Calculated properties

At the DFT-r2SCAN level, tetragonal uranium iron carbide U3Fe2C5 (I4/mmm, no. 139) shows a volume per atom of 12.4 Å3/atom.
At the DFT-HSE06 level, tetragonal sodium lithium beryllium nitride NaLiBe2N2 (I4/mcm, no. 140) shows a ΔE_f of -0.64 eV per atom.
At the PBEsol+DMFT at 600 K with a fixed double counting, paramagnetic level, hexagonal cobalt nickel germanide CoNiGe (P6_3/mmc, no. 194) (double counting: fixed, kelvin: 600) shows a DMFT-calculated electronic gap of the paramagnet of 0.0 eV, a m*/m_DFT from DMFT of 1.8, a Sommerfeld coefficient γ per formula unit from DMFT of 12.6 mJ/(mol K²), a maximum persistent local magnetic moment along one axis in the paramagnetic state (DMFT) of 0.5 Bohr magnetons and a largest instantaneous local magnetic moment along one axis from DMFT of 1.48 Bohr magnetons.
At the HSEsol level, tetragonal potassium rhodium phosphide KRh2P2 (I4/mmm, no. 139) shows a calculated energy band gap of 0.00 eV.
According to DFT-r2SCAN, orthorhombic intermetallic Gd6PdAl2 (Immm, no. 71) has a mass density of 7.34 g/cm3, an energy above the convex hull of competing phases of 63 meV per atom, a cohesive energy per atom of 4.30 eV per atom and an electronic density of states at the Fermi level N(E_F) of 0.72 per eV per atom.
According to DFT-r2SCAN, Lu2Pd2ZnGa (P-62m) has a volume per atom of 18.6 Å3/atom.
According to r2SCANh, hexagonal radium platinum oxide RaPtO3 (P6_3mc, no. 186) has a net magnetic moment μ of 0.00 μB/atom.
According to r2SCAN+rVV10, monoclinic MgNiO2(OH)2 (P2_1/c, no. 14) has a ΔE_f of -1.51 eV per atom.
According to DFT-r2SCAN, tetragonal intermetallic GdAgSn2 (P4/mmm, no. 123) has a bulk modulus B_0 of 69 GPa.
According to DFT-r2SCAN, hexagonal Mg5N3Br (P-6m2, no. 187) has a ΔE_f of -0.93 eV per atom.
At the r2SCAN+rVV10 level, Sr2ZnO2Br2 (I4/mmm) shows a net magnetic moment μ of 0.00 μB/atom.
At the a learned potential, on a structure that the potential relaxed and DFT didn't level, KFeI4 (P4/nbm) shows a MLIP-relaxed volume (no DFT relaxation) of 41.19 Å3/atom, an E_f (MLIP energy and geometry, not DFT-relaxed) of -0.770 eV per atom and a MLP-predicted formation energy with respect to competing phases for a structure relaxed by the MLP only, without DFT of 20 meV per atom.
According to DFT-r2SCAN, GdAsO4 (I41/amd) has a ΔE_f of -2.57 eV per atom.
At the DFT-PBE level, orthorhombic K2SbF5 (Cmcm, no. 63) shows a volume per atom of 19.2 Å3/atom. Measurements on it find a volume of 17.45 Å³/atom (diffraction).
According to DFT-HSE06, NaO2 (Pnnm) has a calculated min. direct gap of 2.66 eV.
At the DFT-r2SCAN level, hexagonal nickel platinum silicide NiPtSi (P-62m, no. 189) shows a bulk modulus B_0 of 229 GPa.
At the r2SCAN+D4 level, orthorhombic SiNF (Pca2_1, no. 29) shows a volume per atom of 11.4 Å3/atom.
According to r2SCAN+U, tetragonal manganese oxide MnO (P4_2/mnm, no. 136) has a largest site-resolved magnetic moment of 3.99 Bohr magnetons, a saturation magnetisation μ_0M_s of 0.00 T and an energy gain of the FM state over the most stable alternative spin configuration of -125.6 meV per magnetic atom. When MnO (rock-salt, Fm-3m) is measured, the ordered moment is 4.7 μB (for Mn).
According to r2SCAN+U, monoclinic lithium iron fluoride LiFeF3 (Cc, no. 9) has a net magnetic moment μ of 0.00 μB/atom.
At the PET-MAD, by classical dynamics at 300 K level, HfO2 (C2/m) (temperature: 1600) shows a linear thermal expansivity at 300 K by molecular dynamics using a universal machine-learned force field of 4.1 ×10⁻⁶ K⁻¹.
According to DFT-r2SCAN, trigonal nickel manganese sulfide NiMnS2 (P3m1, no. 156) has a mass density of 4.46 g/cm3, a cohesive energy per atom of 4.13 eV per atom and an electronic density of states at the Fermi level N(E_F) of 0.53 per eV per atom.
At the DFT-r2SCAN level, monoclinic calcium iron iridium oxide Ca2FeIrO6 (C2/m, no. 12) shows a mass density of 6.19 g/cm3, an energy above the convex hull of competing phases of 29 meV per atom, a cohesive energy per atom of 5.37 eV per atom and an electronic density of states at the Fermi level N(E_F) of 0.36 per eV per atom.
According to DFT-r2SCAN, orthorhombic lithium rhodium silicide LiRhSi (Pnma, no. 62) (spin polarisation off) has a volume per atom of 13.4 Å3/atom.
According to DFT-HSE06, Cu2BeSiSe4 (I-42m) has a calculated energy band gap of 1.71 eV.